Simulation summary

DFT (PBEsol) run on LiSrAs (P-6m2), on the lattice of LiBaAs (remark: without LO-TO splitting) finished: highest optical phonon frequency at Γ = 359 cm⁻¹
r2SCAN meta-GGA run on HgCd5S3Se3 (P3m1) (remark: without LO-TO splitting) finished: highest optical phonon frequency at Γ = 285 cm⁻¹
N12 run on BeHg3Te4 (P-4m2) (remark: without LO-TO splitting) finished: highest optical phonon frequency at Γ = 415 cm⁻¹
r2SCAN meta-GGA run on monoclinic Ag2CO3, at 7.5 GPa (remark: without LO-TO splitting) finished: highest optical phonon frequency at Γ = 1561 cm⁻¹
DFT (PBEsol) run on chalcopyrite CdGeP2 (I-42d), -0.5% biaxial strain in the (001) plane (remark: without LO-TO splitting) finished: highest optical phonon frequency at Γ = 380 cm⁻¹
DFT (PBEsol) run on TaCoRh2 (P4/mmm) (remark: without LO-TO splitting) finished: highest optical phonon frequency at Γ = 243 cm⁻¹
MACE-MPA-0 (machine-learned potential) run on ZrWV2 (Fm-3m) (remark: without LO-TO splitting) finished: highest optical phonon frequency at Γ = 210 cm⁻¹
DFT (PBEsol) run on Hf2Pt3 (I4/mmm) (remark: without LO-TO splitting) finished: highest optical phonon frequency at Γ = 173 cm⁻¹
r2SCAN meta-GGA run on ordered InP0.25Sb0.75 (P-4m2) (remark: without LO-TO splitting) finished: highest optical phonon frequency at Γ = 274 cm⁻¹
r2SCAN meta-GGA run on V8Au (I4/mmm) (remark: without LO-TO splitting) finished: highest optical phonon frequency at Γ = 343 cm⁻¹
PET-OMat-S (machine-learned potential) run on Cd4Zn2Se5Te (P3m1), at 1 GPa (remark: without LO-TO splitting) finished: highest optical phonon frequency at Γ = 213 cm⁻¹
PET-OMAD-S (machine-learned potential) run on IrCuAl2 (P4/mmm) (remark: without LO-TO splitting) finished: highest optical phonon frequency at Γ = 392 cm⁻¹
DFT (PBEsol) run on TbRu2B2 (I4/mmm) (remark: without LO-TO splitting) finished: highest optical phonon frequency at Γ = 565 cm⁻¹
DFT (PBEsol) run on Cd4SnTe5 (R3m), on the lattice of Cd4ZnTe5 (remark: without LO-TO splitting) finished: highest optical phonon frequency at Γ = 175 cm⁻¹
Stillinger-Weber (force field) run on Hg3ZnTe4 (Amm2) (remark: without LO-TO splitting) finished: highest optical phonon frequency at Γ = 253 cm⁻¹
r2SCAN meta-GGA run on SrC2N2Se2 (C2/c), on the lattice of CaC2N2Se2 (remark: without LO-TO splitting) finished: highest optical phonon frequency at Γ = 2102 cm⁻¹
PET-OMAD-S (machine-learned potential) run on TaNb2Hg6In3 (Cmmm) (remark: without LO-TO splitting) finished: highest optical phonon frequency at Γ = 196 cm⁻¹
r2SCAN meta-GGA run on Ag2ZnSnS4 (I-42m), -1% biaxial strain in the (110) plane (remark: without LO-TO splitting) finished: highest optical phonon frequency at Γ = 342 cm⁻¹
DFT (PBEsol) run on ordered Cd0.5Zn0.5S (P-4m2) (remark: without LO-TO splitting) finished: highest optical phonon frequency at Γ = 306 cm⁻¹
AM05 run on CrSi2 (Fddd), +3% biaxial strain in the (001) plane (remark: without LO-TO splitting) finished: highest optical phonon frequency at Γ = 522 cm⁻¹ [expt.: CrSi2 (P6222): highest zone-centre phonon 456 cm⁻¹ (the highest Raman-active mode, at 295 K, by Raman spectroscopy, on a single crystal)]
DFT (PBEsol) run on Cu5Ge (R32) (remark: without LO-TO splitting) finished: highest optical phonon frequency at Γ = 249 cm⁻¹
DFT (PBEsol) run on Pb3Sn3S4Se2 (P3m1), -1% uniaxial strain along [0001] (remark: without LO-TO splitting) finished: highest optical phonon frequency at Γ = 231 cm⁻¹
r2SCAN meta-GGA run on NaCaLaBr6 (P3), -2.25% biaxial strain in the (11-20) plane (remark: without LO-TO splitting) finished: highest optical phonon frequency at Γ = 158 cm⁻¹
HSE06 hybrid DFT run on CdAu2Al (P4/mmm) (remark: without LO-TO splitting) finished: highest optical phonon frequency at Γ = 167 cm⁻¹